Relaxed structures from a DFT study of Cd on Dy's site in Dy2O3 (Ia-3)

They can include metastable forms and reference structures, such as a clean host or a free molecule. Learned potentials proposed many of the starting structures, and made any amorphous part.

A periodic cell (CdDy31O48, charge -1), relaxed in r2SCAN with forces of up to 0.10 eV/Å left:
80
Lattice="0 0 -10.5989 0 10.5989 0 10.5989 0 0" pbc="T T T"
Cd 0.005 0.009 -10.593
Dy 7.955 7.614 -10.598
Dy 2.631 8.303 -10.597
O 3.805 1.376 -9.551
O 6.793 3.926 -9.56
O 1.494 6.662 -9.56
O 9.038 9.184 -9.499
O 9.496 1.559 -9.185
O 1.048 3.806 -9.226
O 6.341 6.792 -9.229
O 4.273 9.107 -9.225
O 6.66 1.041 -9.105
O 3.932 4.261 -9.098
O 9.221 6.324 -9.112
O 1.411 9.501 -9.047
Dy 5.3 2.646 -8.298
Dy 10.59 7.968 -8.309
Dy 8.303 0.006 -7.969
Dy 2.302 5.301 -7.955
Dy 7.606 5.294 -7.958
Dy 2.986 10.595 -7.959
Dy 10.596 2.643 -7.614
Dy 5.304 7.955 -7.611
O 1.376 1.048 -6.795
O 9.225 4.256 -6.796
O 3.928 6.345 -6.8
O 6.671 9.558 -6.796
O 4.26 1.504 -6.667
O 6.345 3.802 -6.672
O 1.039 6.794 -6.677
O 9.558 9.103 -6.664
O 9.108 1.376 -6.327
O 1.503 3.934 -6.34
O 6.795 6.669 -6.348
O 3.805 9.225 -6.346
Dy 5.298 -0.001 -5.301
Dy 10.598 0 -5.303
Dy 2.645 2.303 -5.299
Dy 7.954 2.99 -5.296
Dy 5.297 5.299 -5.302
Dy 10.598 5.299 -5.302
Dy 2.642 7.607 -5.308
Dy 7.951 8.294 -5.305
O 6.791 1.373 -4.259
O 3.8 3.929 -4.256
O 9.092 6.663 -4.265
O 1.489 9.223 -4.28
O 1.039 1.494 -3.939
O 9.557 3.803 -3.928
O 4.251 6.796 -3.932
O 6.336 9.093 -3.937
O 3.924 1.04 -3.807
O 6.668 4.253 -3.804
O 1.372 6.342 -3.81
O 9.221 9.549 -3.808
Dy 5.292 2.643 -2.994
Dy 0.003 7.955 -2.989
Dy 7.612 0.004 -2.646
Dy 2.99 5.304 -2.647
Dy 8.294 5.297 -2.648
Dy 2.292 10.59 -2.633
Dy 0.005 2.631 -2.296
Dy 5.296 7.952 -2.306
O 9.182 1.102 -1.561
O 1.375 4.273 -1.492
O 6.663 6.337 -1.508
O 3.938 9.559 -1.498
O 6.322 1.491 -1.377
O 4.254 3.805 -1.375
O 9.548 6.793 -1.379
O 1.106 9.035 -1.421
O 1.555 1.411 -1.1
O 6.792 9.223 -1.053
O 9.102 3.938 -1.042
O 3.803 6.672 -1.043
Dy 7.966 2.294 -0.009
Dy 2.642 2.985 -0.004
Dy 5.298 5.299 -0.004
Dy 10.598 5.3 -0.003
Dy 5.298 10.598 -0.002

A periodic cell (CdDy31O48, charge +1, atomic moments summing to 1.7 μB), relaxed in r2SCAN:
80
Lattice="0 0 -10.5989 0 10.5989 0 10.5989 0 0" pbc="T T T"
Dy 7.935 2.309 -10.596
Dy 2.657 2.996 -10.577
O 3.81 1.376 -9.557
O 6.796 3.929 -9.555
O 1.494 6.68 -9.556
O 9.113 9.225 -9.561
O 9.554 1.487 -9.226
O 1.042 3.811 -9.225
O 6.341 6.805 -9.235
O 4.236 9.107 -9.226
O 6.679 1.045 -9.105
O 3.925 4.255 -9.105
O 9.223 6.362 -9.11
O 1.374 9.557 -9.116
Dy 5.305 2.653 -8.291
Dy 0.005 7.937 -8.292
Dy 7.604 5.307 -7.951
Dy 2.996 0.024 -7.943
Dy 2.308 5.307 -7.948
Dy 8.288 10.592 -7.94
Dy 0.022 2.658 -7.605
Dy 5.292 7.948 -7.608
O 1.375 1.043 -6.791
O 9.231 4.255 -6.808
O 3.924 6.347 -6.796
O 6.669 9.553 -6.801
O 4.254 1.496 -6.675
O 6.346 3.805 -6.676
O 1.045 6.798 -6.673
O 9.552 9.103 -6.683
O 9.106 1.374 -6.364
O 1.494 3.926 -6.346
O 6.791 6.673 -6.348
O 3.792 9.232 -6.346
Dy 10.597 0 -5.302
Dy 2.652 2.309 -5.295
Dy 7.948 2.993 -5.307
Dy 5.297 5.298 -5.303
Dy 10.597 5.299 -5.303
Dy 2.65 7.605 -5.294
Dy 7.944 8.289 -5.311
Dy 5.298 10.598 -5.302
O 6.803 1.366 -4.259
O 3.804 3.925 -4.254
O 9.101 6.673 -4.257
O 1.489 9.224 -4.241
O 1.045 1.496 -3.921
O 9.553 3.801 -3.931
O 4.252 6.793 -3.927
O 6.343 9.102 -3.928
O 3.928 1.046 -3.803
O 6.673 4.253 -3.809
O 1.365 6.342 -3.796
O 9.221 9.554 -3.812
Dy 5.306 2.651 -2.995
Dy 10.576 7.939 -2.999
Dy 2.308 0.005 -2.665
Dy 2.992 5.293 -2.652
Dy 8.289 5.29 -2.656
Dy 7.601 10.576 -2.662
Dy 10.591 2.661 -2.312
Dy 5.289 7.945 -2.312
O 9.223 1.041 -1.486
O 1.373 4.235 -1.495
O 6.672 6.344 -1.5
O 3.918 9.554 -1.498
O 6.36 1.49 -1.377
O 4.254 3.792 -1.369
O 9.552 6.788 -1.379
O 1.042 9.112 -1.377
O 1.484 1.373 -1.044
O 9.102 3.918 -1.047
O 3.8 6.67 -1.047
O 6.787 9.222 -1.048
Cd 0 0 -0.002
Dy 5.298 -0.001 -0.002
Dy -0.001 5.3 -0.003
Dy 5.298 5.299 -0.004
Dy 7.938 7.602 -0.025
Dy 2.661 8.289 -0.009

A periodic cell (CdDy31O48, atomic moments summing to 0.9 μB), relaxed in r2SCAN with forces of up to 0.14 eV/Å left:
80
Lattice="0 0 -10.5989 0 10.5989 0 10.5989 0 0" pbc="T T T"
Dy 2.648 2.988 -10.593
O 3.808 1.376 -9.552
O 6.796 3.927 -9.559
O 1.496 6.669 -9.559
O 9.071 9.202 -9.527
O 9.524 1.525 -9.205
O 1.047 3.809 -9.225
O 6.343 6.798 -9.231
O 4.256 9.108 -9.227
O 6.668 1.042 -9.104
O 3.929 4.258 -9.099
O 9.223 6.342 -9.111
O 1.395 9.525 -9.075
Dy 5.304 2.649 -8.295
Dy 0.001 7.956 -8.302
Dy 2.987 0.008 -7.951
Dy 8.299 0 -7.957
Dy 2.305 5.305 -7.952
Dy 7.608 5.298 -7.956
Dy 0.007 2.649 -7.613
Dy 5.298 7.953 -7.611
O 1.375 1.049 -6.792
O 9.228 4.255 -6.8
O 3.927 6.346 -6.797
O 6.671 9.556 -6.8
O 4.257 1.502 -6.671
O 6.346 3.804 -6.673
O 1.041 6.796 -6.674
O 9.555 9.101 -6.672
O 9.107 1.375 -6.343
O 1.501 3.93 -6.343
O 6.794 6.671 -6.35
O 3.8 9.229 -6.346
Dy -0.001 -0.001 -5.303
Dy 5.298 0 -5.302
Dy 2.648 2.305 -5.296
Dy 7.952 2.99 -5.301
Dy -0.001 5.299 -5.302
Dy 5.298 5.299 -5.302
Dy 2.644 7.609 -5.304
Dy 7.948 8.292 -5.306
O 6.797 1.37 -4.258
O 3.803 3.928 -4.255
O 9.096 6.668 -4.261
O 1.489 9.224 -4.26
O 1.041 1.497 -3.932
O 9.555 3.801 -3.929
O 4.25 6.794 -3.93
O 6.339 9.097 -3.934
O 3.925 1.042 -3.804
O 6.67 4.251 -3.806
O 1.369 6.343 -3.803
O 9.221 9.55 -3.812
Dy 5.297 2.645 -2.992
Dy 10.589 7.95 -2.991
Dy 8.291 5.294 -2.652
Dy 7.609 10.59 -2.652
Dy 2.297 0 -2.646
Dy 2.989 5.299 -2.648
Dy 10.596 2.643 -2.301
Dy 5.293 7.949 -2.309
O 9.2 1.075 -1.53
O 1.373 4.256 -1.493
O 6.667 6.34 -1.504
O 3.929 9.556 -1.5
O 6.341 1.491 -1.377
O 4.254 3.801 -1.372
O 9.55 6.789 -1.379
O 1.074 9.072 -1.4
O 1.524 1.395 -1.075
O 6.788 9.222 -1.051
O 9.099 3.93 -1.045
O 3.8 6.672 -1.046
Cd -0.001 0 -0.002
Dy 5.298 0 -0.003
Dy 7.955 2.298 -0.001
Dy 5.298 5.299 -0.002
Dy 10.597 5.299 -0.002
Dy 7.948 7.61 -0.012
Dy 2.642 8.3 -0.003

A periodic cell (CdDy31O48, charge -2, atomic moments summing to 0.6 μB), relaxed in r2SCAN with forces of up to 0.15 eV/Å left:
80
Lattice="0 0 -10.5989 0 10.5989 0 10.5989 0 0" pbc="T T T"
Dy 2.623 2.974 -10.581
Dy 5.294 5.312 -10.591
Dy 7.972 7.642 -10.579
Dy 2.623 8.29 -10.574
Cd 0.244 0.245 -10.355
O 3.835 1.389 -9.566
O 6.769 3.937 -9.563
O 1.49 6.621 -9.582
O 9.061 9.207 -9.467
O 1.033 3.836 -9.209
O 6.351 6.799 -9.217
O 4.309 9.113 -9.232
O 6.621 1.016 -9.11
O 9.29 1.723 -9.078
O 3.933 4.269 -9.086
O 9.204 6.31 -9.113
O 1.516 9.293 -8.878
Dy 5.301 2.642 -8.302
Dy 10.566 7.94 -8.274
Dy 2.973 0.018 -7.976
Dy 8.29 0.025 -7.975
Dy 2.297 5.301 -7.956
Dy 7.608 5.281 -7.955
Dy 0.018 2.624 -7.625
Dy 5.309 7.969 -7.605
O 1.39 1.033 -6.764
O 9.233 4.267 -6.775
O 3.933 6.35 -6.8
O 6.679 9.559 -6.787
O 4.268 1.512 -6.666
O 6.351 3.798 -6.666
O 1.038 6.77 -6.662
O 9.543 9.09 -6.645
O 9.116 1.367 -6.288
O 1.512 3.933 -6.329
O 6.801 6.666 -6.338
O 3.823 9.234 -6.333
Dy 5.312 0.008 -5.305
Dy 2.643 2.297 -5.298
Dy 7.969 2.994 -5.29
Dy 0.007 5.295 -5.287
Dy 5.298 5.297 -5.302
Dy 2.645 7.608 -5.317
Dy 7.956 8.294 -5.29
Dy 0 10.587 -5.305
O 1.484 9.204 -4.288
O 6.798 1.382 -4.249
O 3.799 3.934 -4.249
O 9.106 6.672 -4.25
O 1.017 1.49 -3.978
O 9.559 3.813 -3.919
O 4.261 6.801 -3.933
O 6.349 9.105 -3.928
O 3.937 1.038 -3.829
O 6.667 4.261 -3.798
O 1.383 6.351 -3.801
O 9.227 9.542 -3.789
Dy 5.281 2.645 -2.991
Dy 0.02 7.972 -2.958
Dy 2.324 10.567 -2.658
Dy 7.641 0.02 -2.627
Dy 2.993 5.309 -2.63
Dy 8.294 5.309 -2.642
Dy 0.025 2.625 -2.309
Dy 5.309 7.957 -2.305
O 9.207 1.131 -1.537
O 1.365 4.311 -1.486
O 6.671 6.348 -1.494
O 3.953 9.544 -1.509
O 6.31 1.484 -1.395
O 4.265 3.824 -1.365
O 9.541 6.811 -1.371
O 1.13 9.061 -1.392
O 1.722 1.52 -1.308
O 9.09 3.954 -1.054
O 6.811 9.227 -1.059
O 3.813 6.68 -1.039
Dy 5.294 0 -0.012
Dy 7.94 2.325 -0.033
Dy 10.587 5.295 0

A periodic cell (CdDy31O48, charge -1), relaxed in r2SCAN with forces of up to 0.13 eV/Å left:
80
Lattice="0 0 -10.5989 0 10.5989 0 10.5989 0 0" pbc="T T T"
Dy 0.013 0.002 -10.589
Dy 5.293 5.305 -10.594
Dy 2.652 8.303 -10.585
Dy 5.282 10.591 -10.573
O 3.859 1.429 -9.648
O 6.794 3.926 -9.563
O 1.495 6.663 -9.561
O 9.092 9.226 -9.558
O 4.309 9.024 -9.281
O 9.552 1.5 -9.23
O 1.038 3.805 -9.23
O 6.353 6.785 -9.224
O 6.683 1.04 -9.102
O 3.919 4.27 -9.104
O 9.229 6.341 -9.108
O 1.339 9.525 -9.136
Dy 5.279 2.629 -8.303
Dy 0.006 7.956 -8.293
Dy 8.294 0 -7.952
Dy 2.302 5.3 -7.951
Dy 7.6 5.3 -7.952
Cd 2.968 10.595 -7.949
Dy 0.008 2.642 -7.61
Dy 5.28 7.971 -7.6
O 1.341 1.074 -6.766
O 9.229 4.258 -6.797
O 3.92 6.329 -6.797
O 6.683 9.558 -6.801
O 6.355 3.815 -6.679
O 1.039 6.795 -6.673
O 9.553 9.1 -6.672
O 4.313 1.578 -6.62
O 9.093 1.372 -6.344
O 1.496 3.936 -6.342
O 6.793 6.673 -6.34
O 3.855 9.172 -6.257
Dy 5.283 0.009 -5.33
Dy 2.653 2.297 -5.319
Dy 7.943 2.992 -5.306
Dy 5.293 5.293 -5.309
Dy 10.597 5.299 -5.302
Dy 2.654 7.608 -5.302
Dy 7.942 8.297 -5.3
Dy 0.012 10.598 -5.314
O 3.799 3.928 -4.254
O 9.095 6.672 -4.256
O 1.487 9.222 -4.252
O 6.8 1.38 -4.25
O 1.036 1.492 -3.922
O 9.549 3.804 -3.929
O 4.255 6.787 -3.925
O 6.343 9.103 -3.93
O 3.921 1.044 -3.798
O 6.669 4.256 -3.805
O 1.361 6.34 -3.796
O 9.221 9.553 -3.804
Dy 5.295 2.644 -2.995
Dy 10.595 7.954 -2.994
Dy 2.301 0 -2.652
Dy 7.599 0 -2.653
Dy 2.991 5.3 -2.652
Dy 8.287 5.299 -2.651
Dy 10.594 2.645 -2.31
Dy 5.295 7.955 -2.309
O 9.221 1.047 -1.501
O 1.362 4.258 -1.508
O 6.668 6.342 -1.499
O 3.921 9.554 -1.506
O 6.344 1.495 -1.375
O 4.255 3.812 -1.379
O 9.549 6.795 -1.375
O 1.036 9.108 -1.381
O 1.486 1.378 -1.052
O 6.801 9.219 -1.057
O 9.096 3.928 -1.047
O 3.798 6.671 -1.049
Dy 7.941 2.302 -0.004
Dy 2.654 2.99 -0.002
Dy -0.001 5.299 -0.003
Dy 7.943 7.607 0.001

A periodic cell (CdDy31O48, charge +1), relaxed in r2SCAN with forces of up to 0.18 eV/Å left:
80
Lattice="0 0 -10.5989 0 10.5989 0 10.5989 0 0" pbc="T T T"
Dy 5.318 5.302 -10.592
Dy 7.951 7.619 -10.592
O 3.873 1.431 -9.663
O 6.788 3.934 -9.557
O 9.142 9.229 -9.557
O 1.488 6.795 -9.507
O 9.494 1.543 -9.256
O 4.263 9.011 -9.289
O 1.032 3.843 -9.246
O 6.355 6.796 -9.22
O 6.672 1.038 -9.098
O 3.916 4.281 -9.113
O 9.235 6.35 -9.079
O 1.063 10.111 -8.538
Dy 5.29 2.656 -8.308
Dy 10.54 7.921 -8.214
Cd 3.319 0.001 -7.949
Dy 8.296 0 -7.948
Dy 2.301 5.299 -7.948
Dy 7.599 5.3 -7.948
Dy 10.54 2.678 -7.682
Dy 5.29 7.944 -7.588
O 1.065 0.483 -7.361
O 9.235 4.249 -6.819
O 3.916 6.318 -6.784
O 6.673 9.562 -6.798
O 6.355 3.804 -6.678
O 1.032 6.756 -6.651
O 4.264 1.589 -6.607
O 9.493 9.055 -6.641
O 1.488 3.803 -6.389
O 9.143 1.37 -6.34
O 6.787 6.665 -6.34
O 3.874 9.168 -6.233
Dy 5.314 -0.001 -5.294
Dy 7.95 2.981 -5.305
Dy 0.003 5.274 -5.285
Dy 5.318 5.297 -5.305
Dy 2.661 7.6 -5.288
Dy 7.927 8.262 -5.286
Dy 10.557 10.514 -5.278
Dy 2.755 2.38 -5.225
O 6.82 1.375 -4.243
O 3.814 3.93 -4.237
O 9.128 6.662 -4.248
O 1.487 9.21 -4.21
O 1.062 1.486 -4.042
O 9.55 3.796 -3.936
O 4.266 6.78 -3.925
O 6.36 9.116 -3.924
O 3.948 1.065 -3.763
O 6.681 4.255 -3.803
O 1.371 6.327 -3.787
O 9.242 9.539 -3.798
Dy 5.339 2.65 -2.96
Dy 0.011 7.93 -2.959
Dy 2.326 0 -2.649
Dy 7.618 0 -2.649
Dy 3.002 5.3 -2.649
Dy 8.293 5.299 -2.649
Dy 0.011 2.669 -2.338
Dy 5.339 7.949 -2.338
O 9.242 1.06 -1.5
O 1.371 4.271 -1.511
O 6.681 6.344 -1.496
O 3.948 9.534 -1.535
O 6.359 1.482 -1.374
O 4.266 3.819 -1.373
O 9.55 6.802 -1.362
O 1.062 9.113 -1.256
O 1.487 1.389 -1.087
O 9.128 3.936 -1.05
O 3.814 6.67 -1.061
O 6.82 9.225 -1.055
Dy 2.754 8.219 -0.072
Dy 5.314 0.001 -0.004
Dy 10.556 0.085 -0.02
Dy 7.927 2.337 -0.012
Dy 2.661 2.999 -0.01
Dy 0.003 5.324 -0.013

A periodic cell (CdDy31O48, charge +1, atomic moments summing to 1.7 μB), relaxed in r2SCAN with forces of up to 0.11 eV/Å left:
80
Lattice="0 0 -10.5989 0 10.5989 0 10.5989 0 0" pbc="T T T"
O 3.818 1.384 -9.589
O 6.795 3.94 -9.56
O 1.486 6.681 -9.554
O 9.132 9.232 -9.557
O 9.555 1.504 -9.231
O 1.039 3.814 -9.231
O 6.319 6.827 -9.231
O 4.269 9.085 -9.222
O 6.681 1.045 -9.111
O 3.922 4.254 -9.112
O 9.211 6.348 -9.094
O 1.391 9.565 -9.107
Dy 5.312 2.659 -8.336
Dy 10.596 7.939 -8.278
Cd 2.974 0.001 -7.953
Dy 8.303 0.001 -7.951
Dy 2.304 5.3 -7.951
Dy 7.605 5.3 -7.951
Dy 10.596 2.662 -7.627
Dy 5.31 7.941 -7.565
O 1.391 1.04 -6.796
O 9.211 4.248 -6.807
O 3.921 6.343 -6.791
O 6.681 9.555 -6.792
O 4.264 1.506 -6.683
O 6.318 3.771 -6.671
O 1.037 6.786 -6.673
O 9.556 9.097 -6.672
O 9.131 1.367 -6.342
O 1.486 3.919 -6.348
O 6.794 6.659 -6.343
O 3.819 9.212 -6.312
Dy 2.627 2.313 -5.283
Dy 7.954 2.983 -5.298
Dy 5.289 5.294 -5.293
Dy 10.589 5.295 -5.3
Dy 2.628 7.594 -5.295
Dy 7.957 8.283 -5.299
Dy 0.003 10.57 -5.294
Dy 5.318 10.579 -5.288
O 6.793 1.37 -4.26
O 3.796 3.921 -4.259
O 9.102 6.669 -4.252
O 1.497 9.219 -4.243
O 1.038 1.494 -3.939
O 9.548 3.801 -3.933
O 4.247 6.798 -3.932
O 6.346 9.103 -3.928
O 3.928 1.045 -3.82
O 6.667 4.25 -3.809
O 1.364 6.336 -3.806
O 9.228 9.551 -3.808
Dy 5.298 2.651 -2.992
Dy 10.595 7.943 -2.987
Dy 2.313 0 -2.653
Dy 7.613 0.001 -2.653
Dy 2.99 5.3 -2.652
Dy 8.281 5.3 -2.652
Dy 10.594 2.656 -2.315
Dy 5.297 7.948 -2.313
O 9.228 1.047 -1.497
O 1.365 4.263 -1.5
O 6.667 6.35 -1.493
O 3.928 9.555 -1.483
O 6.346 1.499 -1.375
O 4.245 3.803 -1.373
O 9.547 6.798 -1.37
O 1.039 9.107 -1.363
O 1.498 1.381 -1.062
O 9.102 3.93 -1.052
O 3.798 6.678 -1.044
O 6.795 9.229 -1.048
Dy 0.002 0.03 -0.01
Dy 5.322 0.017 -0.015
Dy 7.956 2.315 -0.006
Dy 2.627 3.004 -0.008
Dy 5.289 5.302 -0.011
Dy 10.588 5.306 -0.004
Dy 7.955 7.618 -0.006
Dy 2.63 8.287 -0.02

A periodic cell (CdDy31O48, charge +3, atomic moments summing to 1.8 μB), relaxed in r2SCAN with forces of up to 0.96 eV/Å left:
80
Lattice="0 0 -10.5989 0 10.5989 0 10.5989 0 0" pbc="T T T"
O 3.812 1.371 -9.588
O 6.786 3.935 -9.554
O 1.477 6.811 -9.492
O 9.219 9.23 -9.531
O 9.506 1.534 -9.265
O 1.04 3.861 -9.255
O 4.215 9.044 -9.257
O 6.327 6.823 -9.23
O 6.66 1.036 -9.102
O 3.922 4.262 -9.12
O 9.209 6.329 -9.08
O 1.084 10.134 -8.483
Dy 5.317 2.687 -8.32
Dy 10.503 7.84 -8.191
Cd 3.442 -0.001 -7.949
Dy 2.317 5.3 -7.949
Dy 7.58 5.3 -7.948
Dy 8.296 10.597 -7.948
Dy 10.504 2.761 -7.706
Dy 5.318 7.911 -7.577
O 1.076 0.469 -7.415
O 9.207 4.27 -6.816
O 3.921 6.337 -6.775
O 6.659 9.561 -6.795
O 6.33 3.775 -6.668
O 4.215 1.553 -6.64
O 1.041 6.74 -6.641
O 9.508 9.066 -6.63
O 9.218 1.368 -6.364
O 1.477 3.79 -6.406
O 6.785 6.662 -6.342
O 3.813 9.227 -6.31
Dy 7.96 2.983 -5.295
Dy 0.003 5.271 -5.273
Dy 5.316 5.303 -5.291
Dy 2.637 7.586 -5.276
Dy 7.935 8.251 -5.281
Dy 5.344 10.591 -5.251
Dy 2.722 2.394 -5.2
Dy 10.532 10.498 -5.207
O 6.828 1.364 -4.267
O 3.813 3.932 -4.237
O 9.134 6.662 -4.244
O 1.494 9.212 -4.216
O 1.067 1.484 -4.033
O 9.552 3.795 -3.938
O 4.264 6.795 -3.929
O 6.355 9.113 -3.922
O 3.957 1.069 -3.781
O 6.691 4.246 -3.815
O 1.381 6.326 -3.795
O 9.237 9.528 -3.773
Dy 5.342 2.66 -2.965
Dy 0.016 7.917 -2.951
Dy 7.616 0.001 -2.65
Dy 2.34 -0.001 -2.65
Dy 3.007 5.3 -2.648
Dy 8.293 5.298 -2.648
Dy 0.013 2.68 -2.345
Dy 5.338 7.939 -2.333
O 9.236 1.069 -1.524
O 1.381 4.27 -1.505
O 6.69 6.353 -1.486
O 3.957 9.533 -1.516
O 6.354 1.484 -1.376
O 4.263 3.802 -1.37
O 9.549 6.806 -1.36
O 1.066 9.116 -1.262
O 1.494 1.387 -1.082
O 9.135 3.937 -1.051
O 3.815 6.665 -1.059
O 6.829 9.235 -1.036
Dy 10.531 0.103 -0.088
Dy 2.722 8.203 -0.102
Dy 5.346 0.007 -0.047
Dy 7.934 2.347 -0.02
Dy 2.637 3.014 -0.02
Dy 0.005 5.33 -0.027
Dy 5.317 5.293 -0.009
Dy 7.958 7.618 -0.001

A periodic cell (CdDy31O48, atomic moments summing to 0.9 μB), relaxed in r2SCAN with forces of up to 0.13 eV/Å left:
80
Lattice="0 0 -10.5989 0 10.5989 0 10.5989 0 0" pbc="T T T"
Dy 5.295 0.017 -10.587
O 3.85 1.42 -9.633
O 6.796 3.935 -9.56
O 1.494 6.677 -9.553
O 9.127 9.23 -9.555
O 9.558 1.504 -9.229
O 1.041 3.81 -9.23
O 6.34 6.81 -9.221
O 4.277 9.055 -9.243
O 6.69 1.044 -9.105
O 3.923 4.271 -9.108
O 9.225 6.347 -9.093
O 1.374 9.562 -9.116
Dy 5.289 2.64 -8.32
Dy 0.008 7.942 -8.28
Dy 8.305 0 -7.948
Dy 2.306 5.299 -7.948
Dy 7.601 5.301 -7.949
Cd 2.96 10.597 -7.949
Dy 0.007 2.659 -7.622
Dy 5.289 7.959 -7.571
O 1.374 1.042 -6.783
O 9.224 4.25 -6.803
O 3.923 6.327 -6.789
O 6.691 9.557 -6.79
O 4.277 1.542 -6.65
O 6.342 3.791 -6.675
O 1.041 6.79 -6.668
O 9.559 9.094 -6.669
O 9.127 1.368 -6.341
O 1.495 3.919 -6.344
O 6.795 6.666 -6.338
O 3.851 9.177 -6.265
Dy 2.656 2.306 -5.294
Dy 7.949 2.984 -5.301
Dy 0.003 5.297 -5.296
Dy 5.295 5.29 -5.299
Dy 2.656 7.605 -5.295
Dy 7.952 8.288 -5.296
Dy 0.01 10.572 -5.294
Dy 5.294 10.586 -5.311
O 6.802 1.372 -4.253
O 3.803 3.924 -4.252
O 9.104 6.668 -4.252
O 1.494 9.217 -4.238
O 1.041 1.491 -3.934
O 9.55 3.802 -3.932
O 4.261 6.785 -3.921
O 6.35 9.103 -3.925
O 3.929 1.046 -3.799
O 6.674 4.25 -3.804
O 1.365 6.335 -3.795
O 9.229 9.549 -3.801
Dy 5.302 2.646 -2.988
Dy 0.002 7.942 -2.985
Dy 2.315 0 -2.65
Dy 7.607 -0.001 -2.65
Dy 2.993 5.299 -2.649
Dy 8.286 5.3 -2.649
Dy 0.002 2.656 -2.315
Dy 5.301 7.953 -2.308
O 9.229 1.048 -1.496
O 1.365 4.263 -1.503
O 6.673 6.349 -1.493
O 3.928 9.552 -1.494
O 6.351 1.496 -1.372
O 4.261 3.814 -1.376
O 9.55 6.797 -1.367
O 1.04 9.107 -1.365
O 1.493 1.381 -1.061
O 9.103 3.93 -1.048
O 3.8 6.676 -1.045
O 6.803 9.227 -1.046
Dy 0.01 0.023 -0.006
Dy 7.95 2.312 -0.002
Dy 2.656 2.993 -0.003
Dy 0.001 5.303 -0.002
Dy 5.294 5.308 0
Dy 7.95 7.614 0.001
Dy 2.651 8.294 -0.002

A periodic cell (CdDy31O48, charge +2, atomic moments summing to 0.9 μB), relaxed in r2SCAN with forces of up to 0.34 eV/Å left:
80
Lattice="0 0 -10.5989 0 10.5989 0 10.5989 0 0" pbc="T T T"
O 3.844 1.403 -9.626
O 6.787 3.936 -9.555
O 1.483 6.8 -9.503
O 9.175 9.23 -9.544
O 9.498 1.538 -9.259
O 4.242 9.023 -9.279
O 1.035 3.851 -9.249
O 6.345 6.809 -9.225
O 6.668 1.04 -9.103
O 3.92 4.272 -9.116
O 9.223 6.344 -9.075
O 1.088 10.124 -8.506
Dy 5.304 2.67 -8.312
Dy 10.526 7.89 -8.208
Cd 3.372 0.001 -7.949
Dy 8.293 0.001 -7.948
Dy 2.308 5.3 -7.949
Dy 7.592 5.298 -7.948
Dy 10.524 2.711 -7.69
Dy 5.302 7.929 -7.587
O 1.081 0.481 -7.386
O 9.222 4.255 -6.819
O 3.92 6.326 -6.781
O 6.668 9.558 -6.795
O 6.342 3.788 -6.671
O 4.24 1.574 -6.621
O 1.035 6.747 -6.648
O 9.497 9.06 -6.638
O 9.173 1.369 -6.35
O 1.482 3.798 -6.395
O 6.787 6.663 -6.343
O 3.845 9.196 -6.27
Dy 7.953 2.98 -5.299
Dy 0.003 5.273 -5.279
Dy 5.316 5.302 -5.298
Dy 2.647 7.594 -5.286
Dy 7.93 8.256 -5.284
Dy 10.547 10.504 -5.253
Dy 5.329 10.595 -5.274
Dy 2.74 2.389 -5.21
O 6.823 1.369 -4.252
O 3.814 3.931 -4.237
O 9.13 6.661 -4.247
O 1.489 9.21 -4.211
O 1.064 1.486 -4.038
O 9.549 3.795 -3.938
O 4.263 6.787 -3.928
O 6.357 9.117 -3.923
O 3.953 1.067 -3.771
O 6.685 4.25 -3.807
O 1.374 6.329 -3.79
O 9.24 9.537 -3.792
Dy 5.337 2.654 -2.96
Dy 0.01 7.925 -2.955
Dy 3.001 5.299 -2.65
Dy 2.331 0.001 -2.648
Dy 7.621 0 -2.649
Dy 8.292 5.3 -2.649
Dy 0.011 2.674 -2.342
Dy 5.339 7.943 -2.338
O 9.241 1.062 -1.506
O 1.374 4.272 -1.506
O 6.685 6.348 -1.491
O 3.953 9.531 -1.531
O 6.357 1.482 -1.375
O 4.263 3.812 -1.37
O 9.55 6.804 -1.36
O 1.065 9.114 -1.26
O 1.488 1.389 -1.086
O 9.13 3.937 -1.052
O 3.815 6.667 -1.064
O 6.824 9.23 -1.046
Dy 2.742 8.209 -0.087
Dy 5.328 0.002 -0.024
Dy 10.548 0.093 -0.044
Dy 7.93 2.343 -0.014
Dy 2.647 3.005 -0.013
Dy 0.002 5.326 -0.018
Dy 5.317 5.298 0
Dy 7.954 7.619 0
